DFT results

DFT (r2SCAN) gives WMo₃N₄ (space group #12) a lattice constant a of 12.41 Å, a cell length b of 2.853 Å, a unit cell dimension c of 4.952 Å, a calculated density of 10.89 g/cc, a ⟨dNN⟩ of 2.160 Å and a cell angle beta (conventional cell) of 113.3 °. PBE+U predicts that Mg₂CrAsO₆ (space group #63) has a magnetic moment per atom of 0.00 μ_B/atom. PBE0 predicts that CuAuAl2Te4 (space group I-4) (at 2 GPa) has a calculated smallest valence-to-conduction band gap at the same k-point of 2.535 eV. hybrid DFT (HSE06) predicts that a nanosheet of Sn₂SeTe (+2% biaxial strain in its plane) has a ⟨dNN⟩ of 2.779 Å, an out-of-plane distance between the outermost atoms of 2.844 Å, a min. Te–1NN distance of 2.897 Å and a longest Te–X distance (X = first-shell neighbor) of 3.469 Å. DFT (PBEsol) predicts that Y₂NiZn (space group #11) (-0.8% uniaxial strain along [001]) has a cell volume per atom of 20.7 Å^3/atom. DFT (PBEsol) predicts that Ta3Sn (space group Pm-3n) (at 4 GPa) has a DOS within ~0.2 eV of EF of 1.151 states/eV per atom. hybrid DFT (HSE06) gives Ag₂InAsS₄ (space group #40) (remark: doubtful: it includes the strain energy of another functional's geometry) a relative energy E_rel (reference: I4̄ ordering) of -51.73 meV per atom. hybrid DFT (HSE06) predicts that Sn2TiO4 (space group P42/mbc) (+3% uniaxial strain along [110]) has a calculated smallest valence-to-conduction band gap at the same k-point of 2.069 eV. In experiments on Sn2TiO4 (P42/mbc), the optical gap is 1.5 eV (roughly, the onset of the photovoltage, at an unstated temperature, by surface photovoltage spectroscopy, on a powder). DFT (LDA) gives Zn₃Pb₅Se₄Te₄ (space group #8) a calculated VBM–CBM gap of 0.60 eV. DFT (LDA) gives PtSi4 (space group Ccce) (at 7.5 GPa) a DOS within ~0.2 eV of EF of 0.107 states/eV per atom. DFT (r2SCAN) gives ReWCr₁₀ (space group #2) (+3% biaxial strain in the (001) plane) a longest Re–X distance (X = first-shell neighbor) of 2.980 Å and a strain perpendicular to the (001) plane of -2.249 %. WC predicts that VPd3 (space group Pm-3m) (+1% biaxial strain in the (001) plane, other dimensions held) (remark: doubtful) has an average vF of 2.062 10⁵ m/s. MACE-MPA-0 (machine-learned potential) gives Mg₂Hg₂SeTe₃ (space group #156) a wavenumber of the lowest-lying optical phonon at the Brillouin zone centre (negative if imaginary) of 23.21 cm⁻¹. DFT (r2SCAN) gives Zr₃TiSe₈ (space group #65) (+1.5% uniaxial strain along [010]) an E_strained − E_unstrained of 2.208 meV per atom and a tension-positive uniaxial stress of 1.879 GPa. DFT (PBEsol) predicts that Cd₂OTe (space group #122) (-1.5% biaxial strain in the (100) plane) has a cell volume per atom of 23.3 Å^3/atom. hybrid DFT (HSE06) gives GaAlSTeSe (space group #1) (-1% biaxial strain in the (100) plane) an absorption edge at α = 10 μm⁻¹ of 3.378 eV, a reflectivity at 589 nm of 20.97 %, a refractive index n (λ = 589 nm) of 2.690, an imaginary refractive index (589 nm) of 0.000, a refractive index n (λ = 193 nm) of 2.473 and an imaginary refractive index (193 nm) of 2.244. HSE06+D3(BJ) predicts that AuGaF₅ (space group #85) has a cell volume per atom of 15.1 Å^3/atom. N12-SX predicts that KNiRhCl₆ (space group #163) has a max. atomic spin moment ms of 1.617 μ_B. DFT (LDA) predicts that CrS₂ (space group #205) has a magnetic moment per atom of 0.68 μ_B/atom. SevenNet-0 (machine-learned potential) predicts that LaCuAl (space group #187) has an elastic constant C44 of 17.34 GPa, a Poisson's ratio (Hill) of 0.394, a polycrystalline longitudinal elastic wave velocity vl of 3.537 km s⁻¹, an isotropic aggregate VS of 1.478 km s⁻¹ and a θD from the mean sound velocity of 176.3 K. rev-vdW-DF2 gives P4Se3 (space group R-3m) an E_form of 0.06 eV/atom. hybrid DFT (HSE06) predicts that Pb6Cd4Se4TeS5 (space group Pm) (-4.5% uniaxial strain along [100], other dimensions held) has a calculated smallest valence-to-conduction band gap at the same k-point of 0.693 eV. DFT (PBEsol) gives VCu (space group P4/mmm) (on the lattice of VRh) a DOS within ~0.2 eV of EF of 1.387 states/eV per atom, an average vF of 2.901 10⁵ m/s, an elastic constant C11 of 115.7 GPa, an elastic constant C12 of 129.3 GPa, an elastic constant C13 of 125.8 GPa and an elastic constant C33 of 193.8 GPa. r²SCAN+rVV10 gives WO2 (space group I41/amd) (remark: doubtful: it includes the strain energy of another functional's geometry) an E_form of -1.93 eV/atom. When WO2 (P21/c) is measured, the formation enthalpy is -563 kJ/mol (298 K). DFT (PBEsol) gives Sc₆Si₂BC (space group #12) an E_form of -0.56 eV/atom. DFT (r2SCAN) predicts that CsHg4Bi3 (space group P4/mmm) (remark: doubtful) has a DOS within ~0.2 eV of EF of 0.423 states/eV per atom. HISS gives NiAlAsSe (space group R3m) (on the lattice of ZnAlAsSe) a max. atomic spin moment ms of 1.278 μ_B. WC gives PbCd₃SeTe₃ (space group #25) (-0.5% biaxial strain in the (001) plane) (remark: doubtful) a direction-averaged hole mass mh (harmonic mean) of 1.345 m_0. MACE-MPA-0 (machine-learned potential) gives Cu3Tl2SeS (space group R3m) a wavenumber of the lowest-lying optical phonon at the Brillouin zone centre (negative if imaginary) of 28.67 cm⁻¹. hybrid DFT (HSE06) predicts that LiICl2 (space group P63/mmc) (at 2 GPa) has an absorption edge at α = 10 μm⁻¹ of 4.385 eV, a reflectivity at 589 nm of 12.12 %, a refractive index n (λ = 589 nm) of 2.068, an imaginary refractive index (589 nm) of 0.005, a refractive index n (λ = 193 nm) of 1.131 and an imaginary refractive index (193 nm) of 1.123. WC gives BaLa₂PdO₅ (space group #127) a calculated VBM–CBM gap of 2.39 eV. rSCAN gives HfZr₂PtAu₂Al₃ (space group #38) (-4.5% biaxial strain in the (001) plane) a reflectivity at 589 nm of 52.14 %, a refractive index n (λ = 589 nm) of 3.545, an imaginary refractive index (589 nm) of 2.995, a refractive index n (λ = 193 nm) of 1.970 and an imaginary refractive index (193 nm) of 2.127.